CsAlF4 (Pnma): calculated and measured properties

Volume
- lab: 17.42 Å³/atom (diffraction)
- calculated, r2SCAN meta-GGA: 17.51 Å³/atom